DFT results

According to DFT (PBE), the (100) surface of SnSiO4 (P-421m) (4.5 Å film) has an electron affinity of 5.34 eV.
According to HSE03, trigonal AsIn$_{3}$P$_{2}$(11$\bar{2}$0) surface (P3m1) (10.5 Å thin film) has an electron affinity of 3.97 eV.
According to PBE0@PBE, a sheet of SnGeBi4Te8 (C2/m) (2 layers) has an electron affinity of 3.93 eV.
At the DFT-LDA level, a sheet of SnGeS2 (Pmc21) (4 layers) (remark: doubtful) shows an electron affinity of 4.89 eV.
According to DFT-LDA, α-silver gallate(11$\bar{2}$0) surface (4.5 Å thin film) has an electron affinity of 4.89 eV.
At the DFT (PBEsol) level, a thin film exposing the (001) face of zirconium(IV) silicate (ZrSiO$_{4}$) (thickness ~13 Å, Se replacing the outermost O atoms) shows an electron affinity of 4.35 eV.
According to DFT (PBEsol), wurtzite magnesium telluride(10$\bar{1}$0) surface (7.9 Å thin film) has an electron affinity of 3.41 eV.
At the optB88-vdW level, an isolated sheet of monoclinic ordered Hf$_{0.75}$Zr$_{0.25}$Se$_{2}$ (C2/m) (1L) shows an electron affinity of 5.23 eV.
At the DFT (PBE) level, the (010) face of orthorhombic titanium orthosilicate (TiSiO$_{4}$) (Cmmm) (9.5 Å thin film) shows an electron affinity of 6.74 eV.
According to HSE03, the (100) surface of La4N2S3 (Pnnm) (13.6 Å film) has an electron affinity of 2.37 eV.
At the r2SCAN meta-GGA level, the (110) surface of zinc-blende GaP (F-43m) (7.7 Å film) shows an electron affinity of 4.11 eV. Experiment gives it an electron affinity of 3.74 eV ((110) face, photoemission ionisation energy less the band gap).
According to DFT-LDA, rhombohedral ordered InP$_{0.5}$As$_{0.5}$(11$\bar{2}$0) surface (R3m) (6.3 Å thin film) has an electron affinity of 4.69 eV.
At the HSE06@PBE level, an isolated sheet of rhombohedral ordered GaTe$_{0.5}$Se$_{0.5}$ (R3m) (number of layers: 4) (remark: doubtful) shows an electron affinity of 3.64 eV.
According to RPBE+D3, beta-gallia(100) surface (17.7 Å thin film) has an electron affinity of 4.22 eV. Experiment gives it an electron affinity of 4 eV (single crystal, (100) face, photoemission spectroscopy).
At the r2SCAN meta-GGA level, an isolated sheet of HfSSe$_{2}$TeZr shows an electron affinity of 4.93 eV.
At the DFT-LDA level, orthorhombic SSeSn(110) surface (Imma) (5.3 Å thin film) shows an electron affinity of 4.80 eV.